DFT (PBEsol) gives zinc-blende indium monoarsenide a calculated bandgap energy of 0.00 eV. Experimentally, it has a band gap of 0.35 eV (bulk).
AM05 gives BiAlPAs [No. 156] a calculated bandgap energy of 0.00 eV.
PBE0@PBE predicts that Ba$_4$PbSn$_5$O$_{15}$ [No. 123] has a calculated bandgap energy of 3.34 eV.
HSE06 hybrid DFT predicts that In$_2$AlAs$_2$Sb [No. 44] has a calculated bandgap energy of 0.79 eV.
HSE06 hybrid DFT predicts that ordered Ge$_{0.75}$Sn$_{0.25}$ [No. 156] (remark: doubtful: the step to a band edge, which was taken from another method's bands, may not hold here) has a calculated bandgap energy of 0.00 eV.
r2SCAN+rVV10 gives Sn$_2$Sb$_2$Te$_5$ [No. 160] (+1% equibiaxial strain in (0001)) a calculated bandgap energy of 0.00 eV.
DFT (PBEsol) gives ordered Hf$_{0.5}$Zr$_{0.5}$NiAl [No. 38] (-2% equibiaxial strain in (001)) a calculated bandgap energy of 0.00 eV.
r2SCAN meta-GGA predicts that CdMn$_3$Te$_4$ [No. 164] (at 6 GPa) has a calculated bandgap energy of 0.00 eV.
HSE06@PBE predicts that cubic cadmium difluoride has a calculated bandgap energy of 5.09 eV. When it is measured, the band gap is 8.0 eV (approximate).
rev-vdW-DF2 predicts that hcp elemental ruthenium [No. 194] ((0001) plane strained biaxially by +2.25%, remaining dimensions unchanged) has a calculated bandgap energy of 0.00 eV. As measured, unstrained Ru (P63/mmc) has a band gap of 0 eV (a metal, no gap).
r2SCAN+rVV10 predicts that GeSi$_5$C$_6$ [No. 156] (with the lattice vectors of SnSi$_5$C$_6$) has a calculated bandgap energy of 2.02 eV.
PBE+D3(BJ) gives SnSiS4 [P2] a calculated bandgap energy of 1.59 eV.
GW (G0W0 from PBEsol) predicts that HfSi3O8 [Cmmm] has a calculated bandgap energy of 5.60 eV.
B3PW91 gives ordered Sc$_{0.5}$In$_{0.5}$N [No. 31] (uniaxial strain ∥ [001]: +2.4%) a calculated bandgap energy of 2.78 eV.
HSE06 hybrid DFT gives disilicon hexabromide (SiBr$_3$) [No. 12] ([100]–[010] shear strain: +3.38%) a calculated bandgap energy of 5.11 eV.
HSE06@PBE gives ordered Ge$_{1.5}$Si$_{1.5}$N$_4$ [No. 146] (uniaxial strain ∥ [0001]: -1.5%) a calculated bandgap energy of 4.61 eV.
DFT (PBE) gives Pb2TiSnO6 [Fm-3m] (+2% uniaxial strain along [110], other dimensions held) a calculated bandgap energy of 2.39 eV.
r2SCAN meta-GGA predicts that CoFe [No. 35] (+4.5% equibiaxial strain in (010)) has a calculated bandgap energy of 0.00 eV. Experiment gives unstrained CoFe (phase not stated) a band gap of 0 eV (metallic, no gap).
PBE0@PBE gives Tl$_2$CdSnTe$_4$ [No. 121] (uniaxial strain ∥ [110]: -0.75%) a calculated bandgap energy of 1.51 eV.
r2SCANh gives Th$_2$CeO$_6$ [No. 71] (uniaxial strain ∥ [001]: +1.6%) a calculated bandgap energy of 2.99 eV.
r2SCAN meta-GGA predicts that BaNi$_2$As$_2$ [No. 12] (+1.6% equibiaxial strain in (001)) has a calculated bandgap energy of 0.00 eV. Experiment gives unstrained BaNi2As2 (C2/m) a band gap of 0 eV (a metal, no gap).
r2SCAN meta-GGA predicts that Sn$_2$CTe$_6$ [No. 21] (at 3 GPa) has a calculated bandgap energy of 0.30 eV.
HSE06@PBE predicts that ordered Mg$_{0.5}$Zn$_{0.5}$SnO$_3$ [No. 146] (-2.4% equibiaxial strain in (0001)) has a calculated bandgap energy of 3.99 eV.
DFT (PBEsol) gives ordered Ta$_{0.5}$Nb$_{0.5}$B [No. 38] a calculated bandgap energy of 0.00 eV.